Computed values

According to DFT-PBEsol, Pb2(BO3)F [P3m1] has an average volume per atom of 16.9 Å³/atom. In the lab, Pb2(BO3)F (P63/m) shows a volume of 15.75 Å³/atom (296 K, diffraction). According to DFT-r2SCAN, ScBiSr<sub>2</sub>O<sub>6</sub> [R-3] has an average volume per atom of 13.8 Å³/atom. At the DFT-r2SCAN level, AgTbTe<sub>2</sub> [P2<sub>1</sub>2<sub>1</sub>2<sub>1</sub>] shows an average volume per atom of 30.1 Å³/atom. According to DFT-HSE06, TlSbO2 [P4mm] has an average volume per atom of 20.1 Å³/atom. At the DFT-r2SCAN level, SnAlNaS<sub>4</sub> [I-4] (non-spin-polarized) shows an average volume per atom of 25.7 Å³/atom. At the r²SCAN+rVV10 level, Al<sub>2</sub>InN<sub>3</sub> [Cmc2<sub>1</sub>] shows an average volume per atom of 11.8 Å³/atom. At the DFT-r2SCAN level, LiZn5 [Cmmm] shows an average volume per atom of 14.1 Å³/atom. According to r²SCAN+rVV10, NaK<sub>2</sub>P [F-43m] has an average volume per atom of 26.3 Å³/atom. According to DFT-r2SCAN, AlB2-type MnB2 [P6/mmm] has an average volume per atom of 7.9 Å³/atom. In the lab, it shows a volume of 7.93 Å³/atom (diffraction). According to DFT-r2SCAN, TiPtAl [P63/mmc] has an average volume per atom of 15.2 Å³/atom. At the DFT-r2SCAN level, ScRhH3 [Cmcm] shows an average volume per atom of 8.7 Å³/atom. According to DFT-PBEsol, Zn<sub>9</sub>Mo [R-3m] has an average volume per atom of 14.6 Å³/atom. According to DFT-r2SCAN, Ta3W2NiSi3 [Amm2] has an average volume per atom of 14.7 Å³/atom. At the DFT-r2SCAN level, Zr<sub>2</sub>S<sub>3</sub> [C2/m] shows an average volume per atom of 20.5 Å³/atom. According to r²SCAN+rVV10, AgCdTaS4 [I222] has an average volume per atom of 24.9 Å³/atom. According to DFT-r2SCAN, SrLi<sub>2</sub>OBr<sub>2</sub> [Cmc2<sub>1</sub>] has an average volume per atom of 22.9 Å³/atom.